First-principles data

Crystal	Space group	Case	Functional	Remark	Result	experiment
WSSe	R3m	-	PBE+D3(BJ)	-	ρ_calc 8.807 g/cm^3; average nearest-neighbor distance 2.452 Å; lattice constant a 3.218 Å; length of lattice vector c 18.60 Å; mean distance d_avg of the 6 nearest atoms from the W site 2.471 Å	-
L10 NiPt	-	-	DFT-r2SCAN	-	mean density of states in a window of roughly ±0.2 eV centred on EF 1.083 states/eV per atom; Fermi velocity averaged over the Fermi surface 4.114 10⁵ m/s; electron spin polarization in an energy window around EF -64.93 %; maximum atom-resolved spin moment 0.881 μB	Ni0.5Pt0.5 (alloy, Fm-3m): ordered moment = 0.28 μB (for Ni, magnetic diffuse neutron scattering)
VSnSe3S	-	2D sheet	DFT-PBEsol	-	work function φ 5.4 eV	-
tin diiodide (SnI2)	-	2D sheet	DFT-PBE	-	average in-plane Young's modulus Y2D 14.79 N/m	-
AGS (AgGaS2)	R3m	-	PET-OMAD-S (machine-learned potential)	-	ΔE (vs. I-42d phase) 143.4 meV atom⁻¹	-
ZrRh	Pm-3m	-	optB88-vdW	without LO-TO splitting	highest phonon wavenumber at q = 0 (without LO–TO splitting) 154 cm^-1	-
niobium subcarbide (Nb2C)	P-3m1	-	DFT-PBE	-	mean density of states in a window of roughly ±0.2 eV centred on EF 0.454 states/eV per atom; Fermi velocity averaged over the Fermi surface 2.976 10⁵ m/s; in-plane Drude plasma frequency 2.910 eV; orientationally averaged ρλ figure of merit 22.25 10⁻¹⁶ Ω m²; product of resistivity and electron mean free path in the ab plane 22.83 10⁻¹⁶ Ω m²; (ρλ)_c 21.16 10⁻¹⁶ Ω m²	-
BaIn2SnO6	P4/mmm	-	DFT-PBE	-	mean density of states in a window of roughly ±0.2 eV centred on EF 0.872 states/eV per atom	-
CsKAgInCl6	P4/nmm	-	DFT-PBEsol	-	mean atomic volume 27 A^3/atom	-
SnSi2C3	P63mc	-	PET-OMat-S (machine-learned potential)	without LO-TO splitting	highest phonon wavenumber at q = 0 (without LO–TO splitting) 894 cm^-1	-
MgGa2As2	Cmmm	-	PET-OMAD-S (machine-learned potential)	-	min. optical phonon freq. at Γ (imag. as negative) -120.0 cm^-1	-
ordered Hf0.5Ti0.5O2	I-4m2	+2.4% (001) biaxial strain, out-of-plane dimension fixed	DFT-PBEsol	-	theoretical minimum direct energy gap 2.362 eV	-
ordered Sn0.25Ge0.75	P-3m1	biaxial ε∥ = -1.6%, (0001) plane	PET-OMat-S (machine-learned potential)	-	strain-induced change in total energy 5.235 meV atom⁻¹; average in-plane stress (tensile positive) -1.980 GPa	-
Se	C2/m	-	PBE+D2	-	mean atomic volume 22 A^3/atom	Se (P21/c): volume = 29.25 Å³/atom (150 K, diffraction)
FeTaSe4	-	2D sheet, uniaxially strained by +2.4% along a shortest lattice vector	PET-MAD-S 1.6 (machine-learned potential)	without LO-TO splitting	highest phonon wavenumber at q = 0 (without LO–TO splitting) 310 cm^-1	-
Y4PdGe8	Pmm2	P = 5 GPa	MS2	-	mean density of states in a window of roughly ±0.4 eV centred on EF 0.353 states/eV per atom	-